Computed values

According to r²SCAN+D3(BJ), C<sub>3</sub>N<sub>2</sub>H<sub>4</sub>I (C2/m, no. 12) has a calculated band gap of 3.1 eV.
According to r2SCAN meta-GGA, the (100) surface of Ag<sub>8</sub>Cu (P-1, no. 2) (9.4 Å thick) has a calculated band gap of 0.0 eV.
According to HSE06 hybrid DFT, the (100) surface of PtIn<sub>5</sub> (P2<sub>1</sub>/m, no. 11) (8.3 Å thick) has a calculated band gap of 0.0 eV.
According to HSE06 hybrid DFT, Mg2Cd3SSe4 (Cm) has a calculated band gap of 2.0 eV.
At the HSE06+D3 level, HfTiSnSe<sub>6</sub> (Cm, no. 8) shows a calculated band gap of 0.8 eV.
At the HSEsol level, the (100) surface of KGdPdO<sub>3</sub> (C2/m, no. 12) (18.8 Å thick) shows a calculated band gap of 2.4 eV.
According to DFT-LDA, IrRhCoNi (R3m) has a calculated band gap of 0.0 eV.
According to HISS, the (110) surface of Sr2CaBN3 (P4/mmm) (13.0 Å film) has a calculated band gap of 1.9 eV.
According to HSE06 hybrid DFT, the (10-10) surface of Fe<sub>2</sub>Rh<sub>3</sub>Cu (P-3m1, no. 164) (7.2 Å thick) has a calculated band gap of 0.0 eV.
At the TASK level, a 2D sheet of Sb<sub>2</sub>SSe<sub>2</sub> (R3m, no. 160) (N = 3 layers) shows a calculated band gap of 0.5 eV. Experiment gives Sb2SSe2 (alloy, Pnma) a band gap of 1.25 eV (nanostructure, optical absorption).
According to HSE06 hybrid DFT, the (11-20) surface of ZrTi2VN4 (R-3m) (6.0 Å film) has a calculated band gap of 0.0 eV.
According to DFT (PBEsol), La2Rh2Bi (P4/mbm) has a calculated band gap of 0.0 eV.
At the HISS level, the (100) surface of Ag3AsS4 (Pmn21) (15.5 Å film) shows a calculated band gap of 2.7 eV.
According to HSE06 hybrid DFT, Cs2CuAgO2 (Fmmm) has a calculated band gap of 2.6 eV.
At the SCAN+rVV10 level, a 2D sheet of MgSnO<sub>2</sub> (Pmm2, no. 25) (N = 2 layers) shows a calculated band gap of 1.8 eV.
According to optB88-vdW, the (001) surface of TiPd<sub>2</sub> (I4/mmm, no. 139) (8.6 Å thick) has a calculated band gap of 0.0 eV.